DFT results

r²SCAN+rVV10 run on Al5Sb3Te3 [Cm], (010) surface finished: VBM depth below vacuum = 5.33 eV
r2SCAN run on CuNbO3 [C2/m], (110) surface finished: VBM depth below vacuum = 6.37 eV
r2SCAN run on K2PdC2 [P-3m1, no. 164], (10-10) surface finished: VBM depth below vacuum = 2.28 eV
r2SCAN run on ScCl3 [P-31m, no. 162], (10-10) surface finished: VBM depth below vacuum = 8.67 eV
r2SCAN run on α-Ga2O3 [R-3c, no. 167], (0001) surface finished: VBM depth below vacuum = 6.99 eV
r²SCAN+U run on hematite (Fe2O3), (01-12) surface finished: VBM depth below vacuum = 6.10 eV [experiment: Fe2O3 (hematite (alpha, corundum type), R-3c): ionisation energy 6.6 eV (film, photoelectron spectroscopy)]
r²SCAN+rVV10 run on CdIn4Bi4S [R3m, no. 160], (11-20) surface finished: VBM depth below vacuum = 4.51 eV
r2SCAN run on Ag2Mo2O7 [P-1, no. 2], (010) surface finished: VBM depth below vacuum = 7.32 eV
r²SCAN+rVV10 run on ErAgTe2 [P-421m, no. 113], (001) surface (remark: 4f levels left out) finished: VBM depth below vacuum = 5.36 eV
r2SCAN run on Sr2PbO4 [Pbam], (111) surface finished: VBM depth below vacuum = 4.63 eV
r²SCAN+rVV10 run on AgIn2AsSe2 [I-4m2, no. 119], (001) surface finished: VBM depth below vacuum = 5.34 eV
r²SCAN+rVV10 run on AgCdInS3 [Cc], (010) surface finished: VBM depth below vacuum = 5.97 eV
r2SCAN run on Mg3Al2Ge3 [Pnma, no. 62], (210) surface finished: VBM depth below vacuum = 3.71 eV
r2SCAN run on Cr2O3 [R-3c, no. 167], (01-12) surface finished: VBM depth below vacuum = 5.11 eV
r2SCAN run on triclinic Mg2V2O7, (001) surface finished: VBM depth below vacuum = 7.38 eV
r²SCAN+rVV10 run on chalcopyrite LiGaTe2, (110) surface finished: VBM depth below vacuum = 5.81 eV